- Ca₂GeP₂ (space group Cmc2₁), (1 0 0)-oriented surface, 7.6 Å thick: HSE calculated smallest direct gap 1.003 eV
- TiV3Cr8 (space group P-4m2): r²SCAN calculated band gap 0.00 eV
- Ga4Al3Sb7 (space group R3), Ge substituting for Ga (site 2 of 2), 1 in 8: r2SCAN+SOC (remark: doubtful: it includes the strain energy of another functional's geometry) substitution energy 1.40 eV
- Hf2Ti2SnS10, sheet: r²SCAN electron affinity 5.68 eV
- 2H ε-gallium monoselenide, boron at the selenium position (site 1 of 2), 1-in-16 replacement: N12-SX calculated widest gap near the Fermi level 1.145 eV, calculated gap between filled and empty levels 0.000 eV, largest spin moment on one atom 0.057 μB; vs measured: undoped GaSe (layered bulk, P-6m2): band gap = 2.1 eV (photoluminescence)
- β-tellurium(I) iodide (space group C2/m): HISS mean electron mass 0.33 m_e
- chalcopyrite-type CuPN₂, germanium at the nitrogen position, 5% Ge doping: GGA-PBEsol net spin moment of the cell 0.978 μB, largest spin moment on one atom 0.108 μB
- ScTa4Fe5 (space group P4/mmm), (110) surface, 4.3 Å film: GGA-PBEsol density of states within about 0.2 eV of the Fermi level 1.104 states/eV per atom, spin polarisation near the Fermi level -12.42 %, largest spin moment on one atom 0.489 μB
- D019 Ti₃In (space group P6₃/mmc), platinum at the indium position, 1-in-6 replacement: r²SCAN substitution energy -0.70 eV
- ordered Hf₀.₅Zr₀.₅Cu₃ (space group R3̄), (112̄0)-oriented surface, 7.4 Å thick: GGA-PBEsol density of states within about 0.2 eV of the Fermi level 0.550 states/eV per atom
- scheelite-type calcium molybdenum oxide, tungsten at the calcium position, 1-in-4 replacement: r²SCAN lattice constant a 5.090 Å, lattice constant c 10.85 Å, mean distance from the doped site to its 8 nearest neighbours 2.105 Å, change in volume per atom -10.03 %
- YbPb (space group P4/mmm), (1 0 1)-oriented surface, 8.3 Å thick: r²SCAN (remark: doubtful) mean distance to the nearest neighbour 3.334 Å, shortest distance between two atoms 3.324 Å
- Ag₂Al₃ (space group R3̄m), (0001)-oriented surface, 10.8 Å thick: OFR2 density of states within about 0.2 eV of the Fermi level 0.406 states/eV per atom
- calcite-type titanium(III) borate (space group R3̄c): OFR2 density of states within about 0.4 eV of the Fermi level 0.469 states/eV per atom, spin polarisation near the Fermi level 99.91 %, largest spin moment on one atom 0.912 μB
- LaY3Sc4O12 (space group Pm), Pb substituting for Sc (site 2 of 2), 1 in 8: GGA-PBEsol (remark: doubtful) net spin moment of the cell 0.412 μB, largest spin moment on one atom 0.079 μB
- 4H-stannic sulfide, cadmium at the tin position, 1-in-18 replacement: PET-OMat-S+D3(BJ) (machine-learned potential) substitution energy 1.91 eV
- Y₂LuScO₆ (space group P2₁/c): HSE lattice constant a 8.152 Å, lattice constant b 5.476 Å, lattice constant c 5.768 Å, density 6.370 g/cm³, mean distance to the nearest neighbour 2.146 Å, β of the conventional cell 91.02 °
- Sn₃PtS₈ (space group R3̄m), nanosheet, 1-layer: HSE06+D3 cleavage energy 0.22 J/m2
- Ca₃Pd₄Sn₂ (space group C2/m), (0 1 0)-oriented surface, 6.8 Å thick: r2SCAN+SOC work function 3.63 eV
- Mg₅Pt₂₀Zn₁₃Sn₂ (space group P1), distant dopant pair: HSE12 (remark: doubtful: it includes the strain energy of another functional's geometry) interaction energy of the pair (negative for attraction) 0.140 eV
- yttrium oxyorthogermanate (Y₂GeO₅) (space group C2/c), zinc at the germanium position, 1-in-4 replacement: HSE calculated widest gap near the Fermi level 3.380 eV, calculated gap between filled and empty levels 1.622 eV, net spin moment of the cell 2 μB, largest spin moment on one atom 0.664 μB
- In₆GaSb₇ (space group P1), neutral native gallium interstitial, 28-atom cell, chemical potentials of the pure elements: PET-MAD-S 1.6 (machine-learned potential) defect formation energy 1.40 eV
- BaPtNiAl₅ (space group Imm2), (0 1 0)-oriented surface, 14.4 Å thick: HSE density of states within about 0.2 eV of the Fermi level 0.325 states/eV per atom
- MgFe₄Sn₆ (space group I4̄2m), (1 0 0)-oriented surface, 9.8 Å thick: HISS (remark: doubtful) spin polarisation near the Fermi level 16.10 %
- Mg₂Sc₂Pt₃ (space group R3̄m): SevenNet-0 (machine-learned potential) lowest optical phonon at the zone centre (negative if imaginary) 55.47 cm⁻¹
- SnPtS₂Te₂ (space group P3m1), chlorine at the sulfur position (site 1 of 2), 1-in-8 replacement: rVV10 (remark: doubtful: it relaxed to a cell whose proportions differ from the given one's by over 8%) density of states within about 0.4 eV of the Fermi level 0.476 states/eV per atom
- V₁₂Co₃Pd (space group Fm3̄): r²SCAN density of states within about 0.4 eV of the Fermi level 1.052 states/eV per atom, energy of mixing from V3Co and V3Pd in the Pm-3n structure 2.419 meV/atom
- GdOs₂Si₂ (space group I4/mmm): HSE net moment 1.45 μB/atom
- MgRuNiGa (space group F4̄3m), (1 1 0)-oriented surface, 10.5 Å thick: HSE work function 4.28 eV
- Sr2AuIn6 (space group P-3), neutral Sr vacancy, 27-atom cell, from the pure elements: HSE (remark: doubtful: it includes the strain energy of another functional's geometry) defect formation energy 2.21 eV
- TaW₂CrN₄ (space group P1), neutral tungsten-site vacancy (site 1 of 2), 32-atom simulation cell: PBEsol+DMFT largest lasting moment of a d shell in the paramagnet 1.949 μB, largest instantaneous moment of a d shell 2.612 μB
- geikielite (magnesium titanium trioxide), gold at the magnesium position, 1-in-8 replacement: HSE (remark: doubtful) calculated widest gap near the Fermi level 2.007 eV; vs measured: undoped MgTiO3 (geikielite, R-3): band gap = 3.7 eV